DFT results

Crystal	Symmetry	Method	Orientation-averaged shear modulus G [GPa]	Isotropic Young's modulus [GPa]	Aggregate Poisson's ratio	C$_{11}$ [GPa]	C$_{12}$ [GPa]	C$_{13}$ [GPa]	lab value
alunite (KAl$_3$S$_2$O$_{14}$H$_6$)	-	MS2	50.4	118	0.174	186	46.4	23.0	-
wurtzite ZnS	P63mc	HSE06+D3	34.2	90.0	0.316	130	63.3	48.7	shear modulus 33.3 GPa (single crystal), Young's modulus 87.3 GPa (single crystal), Poisson's ratio 0.31 (single crystal), C11 131.2 GPa, C12 60 GPa (wurtzite (2H), single crystal, 298 K), C13 50.9 GPa